InCl3 (space group C2/m)
functional: rVV10
formation energy per atom: -1.28 eV/atom
expt.: formation enthalpy -537 kJ/mol (298 K)

Na3VB6O13 (space group P212121)
functional: r²SCAN+D4
formation energy per atom: -2.57 eV/atom

alpha-WCl6
functional: PBE0
formation energy per atom: -0.89 eV/atom
expt.: formation enthalpy -602.5 kJ/mol (298 K)

Rh2O3 (space group R-3c)
functional: DFT-PBE
formation energy per atom: -0.67 eV/atom
expt.: Rh2O3 (phase not stated): formation enthalpy -91.5 kcal/mol (298 K)

MoI2 (space group Cmce)
functional: vdW-DF2
formation energy per atom: -0.33 eV/atom
expt.: formation enthalpy -105 kJ/mol

Ag6Mo10O33 (space group P-1)
functional: B3LYP
remark: it relaxed far from the starting structure
formation energy per atom: -1.76 eV/atom

B2 NiAl (space group Pm-3m)
functional: rVV10
formation energy per atom: -0.65 eV/atom
expt.: formation enthalpy -117.6 kJ/mol (298 K, solid alloy from solid Ni and Al)

orthorhombic BaH2
functional: PET-OMATPES (a learned potential that was trained on r²SCAN), at its own relaxed structure and not DFT's
formation energy per atom: -0.68 eV/atom
expt.: formation enthalpy -171 kJ/mol, or -0.59062 eV/atom

CsSmCdSe3 (space group Cmcm)
functional: PBE0
formation energy per atom: -1.58 eV/atom

BaSnS2 (space group P21/c)
functional: r²SCAN+rVV10
formation energy per atom: -1.53 eV/atom

orthorhombic Cr7C3
functional: rev-vdW-DF2
formation energy per atom: -0.15 eV/atom
expt.: formation enthalpy -149.2 kJ/mol (298 K, adiabatic oxygen combustion calorimetry)

C15 ZrCr2 (space group Fd-3m)
functional: hybrid DFT (HSE06)
formation energy per atom: 0.14 eV/atom